Simulation summary

Within DFT (PBEsol), MoO$_{8}$V$_{2}$ (space group Cmm2, No. 35) (ε_[100] = +1.5%, uniaxial) is found to have a theoretical band gap of 0.7 eV. Within HLE16, ordered Cd$_{0.125}$Hg$_{0.875}$S$_{0.625}$Se$_{0.375}$ (space group P3m1, No. 156) is found to have a theoretical band gap of 0.3 eV. Within evGW0@PBEsol, ordered K$_{2}$Na$_{0.25}$Li$_{0.75}$As (space group Imm2, No. 44) (fixed K$_{8}$NaLi$_{3}$P$_{4}$ cell) is found to have a theoretical band gap of 1.1 eV. tetragonal calcium titanate (space group I4/mcm, No. 140) (ε_[100] = +0.8%, uniaxial) was studied in HSE06 hybrid DFT, where its theoretical band gap equals 3.8 eV. In the lab, unstrained CaTiO3 (Pnma) shows a band gap of 3.4 eV (ceramic, approximate). Within HSE06 hybrid DFT, Cu$_{2}$La$_{3}$Sn$_{4}$ (space group C2/m, No. 12) (biaxial ε$_{∥}$ = +1%, (100) plane) is found to have a theoretical band gap of 0.0 eV. Within HSE06 hybrid DFT, Ag$_{3}$Au$_{4}$Mn$_{2}$ (space group C2/m, No. 12) is found to have a theoretical band gap of 0.0 eV. Within SCAN+rVV10, copper(I) cyanide (CuCN) (space group P6mm, No. 183) (+2.4% equibiaxial strain in (11-20), other strain components zero) is found to have a theoretical band gap of 1.1 eV. Within mBJ, Hf$_{2}$LuNbO$_{8}$ (space group I-4m2, No. 119) is found to have a theoretical band gap of 3.4 eV. NbOBrI2 (space group C2/m) (at 4 GPa) was studied in HSE06+D3, where its theoretical band gap equals 1.5 eV. Cd$_{4}$OS$_{3}$ (space group Pmn2$_{1}$, No. 31) was studied in LC-ωPBE, where its theoretical band gap equals 6.7 eV. Within GW (G₀W₀@r2SCAN), Ag$_{2}$GeS$_{3}$ (space group Cmc2$_{1}$, No. 36) (+2.4% equibiaxial strain in (100), other strain components zero) is found to have a theoretical band gap of 1.5 eV. Measurements on unstrained Ag2GeS3 (Cmc21) find a band gap of 1.98 eV (optical absorption edge). carbon dioxide (CO$_{2}$) (space group Pnma, No. 62) (at a pressure of 2 GPa) was studied in r2SCAN+D3(BJ), where its theoretical band gap equals 7.5 eV. Within DFT (PBEsol), FeRu$_{4}$Zr (space group F-43m, No. 216) (fixed ZrFeCo$_{4}$ cell) is found to have a theoretical band gap of 0.0 eV. CGaHf$_{3}$ (space group Cmcm, No. 63) was studied in HSE06 hybrid DFT, where its theoretical band gap equals 0.0 eV. Within M11, Al5P2As2Sb (space group C2) is found to have a theoretical band gap of 5.9 eV. As$_{6}$Ga$_{6}$InSb (space group R3m, No. 160) (at a pressure of 4 GPa) was studied in DFT (PBEsol), where its theoretical band gap equals 0.0 eV.